- tetragonal gadolinium vanadate (GdVO₄) in I4₁/amd: r2SCAN+rVV10 elastic stiffness coefficient c33 319 GPa, elastic stiffness coefficient c44 46.1 GPa, elastic stiffness coefficient c66 13.3 GPa
- cristobalite-type BPO4 in I-4, on the r2SCAN structure: QSGW with the vertex calculated energy gap 11.77 eV
- calcite calcium carbonate in R3̄c: optB88-vdW elastic stiffness coefficient c33 87.9 GPa, elastic stiffness coefficient c44 35.5 GPa, elastic stiffness coefficient c66 47.6 GPa; vs measured: C33 = 84.3 GPa (calcite, single crystal), C44 = 34.1 GPa (Brillouin spectroscopy), C66 = 46 GPa (Brillouin scattering)
- filled skutterudite LaRu₄P₁₂: DFT (LDA) elastic stiffness coefficient c33 328 GPa, elastic stiffness coefficient c44 110 GPa, elastic stiffness coefficient c66 110 GPa
- orthorhombic BaY₂ZnO₅ in Pnma: DFT-r2SCAN E_coh 6.05 eV atom⁻¹
- orthorhombic sodium metasilicate (Na₂SiO₃) in Cmc2₁: B3LYP E_f -2.57 eV atom⁻¹; vs measured: formation enthalpy = -2.6859 eV/atom (298 K)
- pyrope (Mg₃Al₂Si₃O₁₂): rVV10 calculated smallest direct band-gap energy E_g,dir 4.89 eV; vs measured: band gap = 8.7 eV (pyrope, 300 K, normal-incidence specular reflectance)
- hexagonal Sc₅Ga₃ in P6₃/mcm: optB86b-vdW E_f -0.55 eV atom⁻¹; vs measured: formation enthalpy = -475 kJ/mol (give or take 0.021, by high-temperature direct synthesis calorimetry)
- orthorhombic Ba₅(BO₃)₃F in Pnma, at the r2SCAN geometry: G0W0 and the Bethe-Salpeter equation, for the lowest exciton, which may be dark or indirect calculated E_g (optical) 5.76 eV; vs measured: optical gap = 5.42 eV (orthorhombic, Sr5(BO3)3F type, single crystal, 80 K, optical absorption)
- CsYTe3O8 in R-3, on the r2SCAN structure: G0W0 from r2SCAN calculated smallest direct band-gap energy E_g,dir 5.39 eV
- lithiophilite (lithium manganese phosphate): DFT-PBEsol spin moment at the Mn site 4.06 Bohr magnetons; vs measured: ordered moment = 4.29 μB (olivine, for Mn)
- spinel ZnFe2O4 in Fd-3m: DFT-r2SCAN (remark: without LO-TO splitting) ω_max(Γ) 651 cm⁻¹; vs measured: highest zone-centre phonon = 647 cm⁻¹ (spinel, 300 K, Raman spectroscopy)
- half-Heusler titanium cobalt antimonide: vdW-DF2 spin moment at the Ti site 0.00 Bohr magnetons, spin moment at the Co site 0.00 Bohr magnetons
- defect chalcopyrite cadmium thiogallate: DFT-r2SCAN average volume per atom 22.8 Å3/atom; vs measured: volume = 22.37 Å³/atom (diffraction)
- MnP-type palladium monogermanide in Pnma: LAK average volume per atom 17.1 Å3/atom; vs measured: volume = 15.75 Å³/atom (diffraction)
- C11b molybdenum disilicide: r2SCAN+D3 isotropic shear modulus 204 GPa, tensile modulus (isotropic) 472 GPa, isotropic Poisson's ratio 0.156, elastic stiffness coefficient c11 434 GPa, elastic stiffness coefficient c12 121 GPa, elastic stiffness coefficient c13 97.3 GPa; vs measured: shear modulus = 166.5 GPa (tetragonal, sample density 6.041 g/cm3, about 97% dense), Young's modulus = 440 GPa (at room temperature), Poisson's ratio = 0.165 (tetragonal), C11 = 417 GPa, C12 = 104.2 GPa, C13 = 83.8 GPa